Calculated properties

Sr4CdCuP2As2 (Pm); MACE-MPA-0 (machine-learned potential); energy of formation -0.82 eV per atom
Fe₅Al₄Si (P4/mmm, no. 123), +3% (110) biaxial strain; DFT-PBEsol; density of states within about 0.2 eV of the Fermi level 1.075 states/eV per atom; spin polarisation near the Fermi level -63.09 %; largest spin moment on one atom 0.796 μB; energy relative to the unstrained cell 24.25 meV/atom; mean in-plane stress, positive in tension 10.64 GPa
TaMo3 (Immm), +1.5% shear strain between [010] and [001]; DFT-PBEsol; calculated band gap 0.00 eV
Fe₃Al₂Ge (P3̄m1, no. 164); DFT-r2SCAN (remark: doubtful); density of states within about 0.2 eV of the Fermi level 0.832 states/eV per atom; spin polarisation near the Fermi level -65.94 %; elastic constant C11 -235.9 GPa; elastic constant C12 32.17 GPa; elastic constant C13 -206.0 GPa; elastic constant C33 76.44 GPa
Ba₂GaSbO₆ (Fm3̄m, no. 225); r2SCAN+D3(BJ) (remark: doubtful); mean electronic relative permittivity 4.510; long-wavelength refractive index (mean over directions) 2.124
Mg4P6N12S (I-43m); MS1; energy of formation -0.95 eV per atom
L10 ZnPt; r2SCAN-L; density of states within about 0.2 eV of the Fermi level 0.223 states/eV per atom; mean Fermi velocity 10.74 10⁵ m/s
Ti2Nb4NiRu5 (I4/mmm); DFT-r2SCAN; density 9.465 g/cm³; mean distance to the nearest neighbour 2.678 Å; lattice constant a 4.300 Å; lattice constant c 19.58 Å; mean distance from Ru to its 14 nearest neighbours 2.871 Å; mean distance from Ni to its 14 nearest neighbours 2.907 Å
SrThCl₆ (R3̄, no. 148); RS-DDH; calculated band gap 8.16 eV
HfPtSi (F4̄3m, no. 216); PET-MAD-S 1.6 (machine-learned potential); energy of formation -1.09 eV per atom
Ti₆Zn₂C (P4/mmm, no. 123); DFT-PBEsol; density of states within about 0.2 eV of the Fermi level 0.882 states/eV per atom; shear modulus (Hill average) 88.39 GPa; Young's modulus (Hill average) 218.2 GPa; elastic constant C11 280.7 GPa; elastic constant C12 70.15 GPa; elastic constant C13 81.70 GPa
BaMgCdSb₂ (F222, no. 22); DFT-HSE06; volume 30.9 Å³ per atom
B1 scandium monosulfide, -1.5% [001] uniaxial strain; rev-vdW-DF2; density of states within about 0.2 eV of the Fermi level 0.507 states/eV per atom; mean Fermi velocity 7.480 10⁵ m/s; energy relative to the unstrained cell 3.438 meV/atom; uniaxial stress, positive in tension -4.399 GPa
LaCuO₂ (P6₃/mmc, no. 194); DFT-HSE06; volume 18.1 Å³ per atom [measured: LaCuO2 (R-3m): volume 18.10 Å³/atom (diffraction)]
Ba₃CaSe₄ (Pm3̄m, no. 221); GLLB-SC; calculated band gap 4.08 eV
magnesium antimonide (P3̄m1, no. 164), +1.5% [0001] uniaxial strain; DFT-HSE06; calculated smallest direct gap 1.781 eV
ZrSn2S3Se3 (P3m1), +0.5% biaxial strain in the (0001) plane; rVV10; volume 25.4 Å³ per atom
CdAl₄P₄Te (R3m, no. 160), +2% [112̄0] uniaxial strain; DFT-r2SCAN; energy relative to the unstrained cell 3.041 meV/atom; uniaxial stress, positive in tension 2.116 GPa
VSi2 (Fddd), -1% biaxial strain in the (100) plane; DFT-PBEsol; volume 12.2 Å³ per atom [measured: unstrained VSi2 (P6422): volume 12.82 Å³/atom (diffraction)]
Be₃ZnSe₄ (P4̄3m, no. 215); DFT-PBEsol; volume 18.2 Å³ per atom
MgTaAu2 (I4/mmm); DFT-r2SCAN; resistivity times mean free path, ρλ (in the basal plane) 12.25 10⁻¹⁶ Ω m²; resistivity times mean free path, ρλ (along c) 12.25 10⁻¹⁶ Ω m²
InAlPAs (R3m, no. 160); GFN1-xTB (tight binding); volume 23.7 Å³ per atom
Co₂NiCdN (P4/mmm, no. 123), lattice fixed to that of Co₂NiZnN; DFT-r2SCAN (remark: without LO-TO splitting); top optical phonon 655 cm⁻¹
SrBiO₃ (R3̄, no. 148); DD-RSH-CAM; calculated band gap 1.84 eV